First-principles data

## silicon(IV) oxide (P3121)
DFT (LDA) results
computed lowest direct band-gap energy E_dir: 6.048 eV
experimental value: SiO2 (P42/mnm): optical gap 8.75 eV (single crystal, 290 K, optical absorption threshold)

## CdSnO2 (P4mm), on the lattice of SnZnO2
DFT (LDA) results
computed lowest direct band-gap energy E_dir: 0.945 eV

## GeBiSb3Te7 (P3m1), -2.4% biaxial strain in the (0001) plane
HSE06@PBE results
computed lowest direct band-gap energy E_dir: 0.479 eV

## Ba2ZrSnO6 (P4/mmm)
HSE06@PBE results
computed lowest direct band-gap energy E_dir: 3.969 eV
experimental value: BaZr0.5Sn0.5O3 (alloy, Pm-3m): band gap 4.2 eV (UV-vis diffuse reflectance at room temperature)

## La3Ge2N3O4 (Immm)
HSE03 results
computed lowest direct band-gap energy E_dir: 1.632 eV

## Cd4PTe2Br (Pmm2), +2.4% uniaxial strain along [100], other dimensions held
PW91 results
computed lowest direct band-gap energy E_dir: 0.385 eV

## Ge2ZnO3 (C2/m)
HSE06@PBE results
computed lowest direct band-gap energy E_dir: 3.133 eV

## yttrium indate (R32)
B3LYP results
computed lowest direct band-gap energy E_dir: 4.561 eV